Simulation summary

copper(I) cyanide (CuCN) in P6mm, No. 183, +1.2% (11-20) biaxial strain
functional: r2SCAN
calculated smallest direct gap: 1.845 eV

Li2PtH6 in Fm-3m, +1% uniaxial strain along [110]
functional: PBEsol
energy relative to the unstrained cell: 0.086 meV/atom
uniaxial stress, positive in tension: 0.645 GPa

rock-salt niobium carbide in Fm-3m, No. 225, +1.6% biaxial strain parallel to (110), zero out-of-plane strain
functional: PBEsol
density of states within about 0.2 eV of the Fermi level: 0.373 states/eV per atom
mean Fermi velocity: 7.913 10⁵ m/s
energy relative to the unstrained cell: 13.07 meV/atom
mean in-plane stress, positive in tension: 11.51 GPa

UPt2 in Cmcm, No. 63
functional: PBEsol
lattice constant a: 4.111 Å
lattice constant b: 9.722 Å
lattice constant c: 5.586 Å
density: 18.69 g/cm³
mean distance to the nearest neighbour: 2.793 Å
measured: a = 4.12, b = 9.68, c = 5.6 Å (diffraction, on the paper's own axes)

SnPtSSe3 in Cm, No. 8
functional: HSE06+D3
calculated band gap: 1.3 eV

InGaWO6 in P-31c, -1.5% uniaxial strain along [0001], other dimensions held
functional: B3PW91
calculated smallest direct gap: 4.615 eV

chalcopyrite copper aluminum diselenide, +1% axial strain in the [001] direction
functional: PBEsol
mean electron mass: 0.11 electron masses

Pb3O4 in Pbam, +1% biaxial strain in the (001) plane, other dimensions held
functional: HSE06
calculated smallest direct gap: 2.661 eV
hole mass (harmonic mean over directions): 0.730 m_e
energy relative to the unstrained cell: 0.759 meV/atom
mean in-plane stress, positive in tension: 0.684 GPa

PdHgIn4 in P4/mmm, No. 123, constrained to the PdZnIn4 lattice
functional: PBEsol
bulk modulus: 93 GPa

Bi2Sb2Se3Te3 in R3m, No. 160, R3m site ordering, fraction of unlike pairs = 20%
functional: r2SCAN+D3(BJ)
energy relative to the R-3m order with 0% unlike pairs: 6.901 meV/atom

TlC4O2F2 in P-1, No. 2
functional: PBEsol
remark: doubtful
hole mass (harmonic mean over directions): 2.880 m_e

RbSmO2 in R-3m, No. 166
functional: r2SCAN
density of states within about 0.2 eV of the Fermi level: 1.321 states/eV per atom
mean Fermi velocity: 0.245 10⁵ m/s
spin polarisation near the Fermi level: 100 %
largest spin moment on one atom: 4.882 μB

GST124 (GeSb2Te4) in R3m, No. 160, +1.5% shear, axes [1-100] and [0001]
functional: rev-vdW-DF2
energy relative to the unstrained cell: 0.292 meV/atom
shear stress: 0.204 GPa

Eu2O2Se in P-3m1, No. 164, +4.5% axial strain in the [11-20] direction
functional: PBEsol
volume: 18 Å³ per atom

Au8Ag3 in C2/m, No. 12
functional: HSE06
density of states within about 0.4 eV of the Fermi level: 0.225 states/eV per atom

KLiSn4Br10 in I422, No. 97
functional: MACE-MPA-0 (machine-learned potential)
lowest optical phonon at the zone centre (negative if imaginary): -150.9 cm⁻¹